orthorhombic LiBiTi2O6 (#25) / GGA-PBE (remark: doubtful) / average electron effective mass 1.42 m_0
monoclinic W4SeS7 (#8) / PBE+D3(BJ) / average volume per atom 17.7 Å³ per atom
PtNiGeSi (Pmn21) / GGA-PBEsol / longest Ni bond length in the first coordination shell 2.908 Å
hexagonal Ni2SeS (#187), +2% uniaxial strain along [1-100] / GGA-PBE / average volume per atom 14.5 Å³ per atom
tetragonal RbCuO (#139), started as I4/mmm / r²SCAN / average volume per atom 21.9 Å³ per atom; vs experimental value: volume = 22.04 Å³/atom (diffraction)
monoclinic RuPd2NiSi4 (#6), +1.2% uniaxial strain along [100] / LDA (VWN) / calculated VBM–CBM gap 0.00 eV
monoclinic Ti3SiO8 (#10), -2.4% biaxial strain in the (001) plane / LAK (remark: doubtful) / average electron effective mass 1.08 m_0
TaNb3S8 (Cmmm) / r²SCAN / ΔEf -1.08 eV atom⁻¹
YSc2In2N5 (Amm2) / GGA-PBEsol / direction-averaged hole mass mh (harmonic mean) 0.327 m_0 / E − E(I4mm ordering) -0.830 meV per atom
trigonal Cs4RhCuC4 (#164), +3% biaxial strain in the (11-20) plane / GGA-PBEsol / average in-plane normal stress (+ tensile, − compressive) 3.445 GPa
rhombohedral In2PAs (#160) / r²SCAN / ΔEf -0.39 eV atom⁻¹
trigonal CoNiCuAl3 (#156) / MACE-MPA-0 (machine-learned potential) / average volume per atom 12.2 Å³ per atom
B2 WMo (#221), started as CsCl type / PET-OMat-S (machine-learned potential) / average volume per atom 16.0 Å³ per atom
tetragonal La2YAlO6 (#123) / LDA (remark: doubtful) / direction-averaged hole mass mh (harmonic mean) 0.686 m_0
orthorhombic Ag2CuSn (#31) / SevenNet-0 (machine-learned potential) / lowest zone-centre optic mode frequency (negative when imaginary) 55.21 cm^-1
BiSbSeTe2, sheet, +1.5% biaxial strain in its plane / GGA-PBEsol (remark: doubtful) / electron affinity (EA) 4.77 eV
ZrTiTe4, two-dimensional structure / GGA-PBE / electron work function 4.79 eV
cubic LaIn3 (#221) / r²SCAN / average volume per atom 27.1 Å³ per atom
tetragonal Pb2ZrTiO6 (#123), at 9 GPa / GGA-PBE / lattice parameter a 4.032 Å / c 7.983 Å / theoretical density 8.309 g/cm^3 / mean nearest-neighbour distance 2.131 Å / minimum distance from Pb to its nearest neighbors 2.767 Å / longest Pb bond length in the first coordination shell 2.909 Å
cubic FeCo3 (#221) / MEAM (force field) / VRH shear modulus G 84.07 GPa / isotropic Young's modulus in the Voigt–Reuss–Hill (VRH) scheme 222.8 GPa / elastic tensor component C11 278.1 GPa / elastic tensor component C12 179.5 GPa / elastic tensor component C44 120.1 GPa / VRH Poisson's ratio 0.325
CoNi5O6 (P-3m1) / rigid-ion Morse (force field) / bulk modulus B0 187 GPa
orthorhombic TaNbW2Se8 (#25) / PBE+D3(BJ) / ΔEf -0.68 eV atom⁻¹
V2MoReSeS7, two-dimensional structure / r²SCAN / maximum spin magnetic moment on a single atom 0.678 μB
hexagonal TiMoCo6 (#187), +1.2% biaxial strain in the (0001) plane / r²SCAN / average volume per atom 11.3 Å³ per atom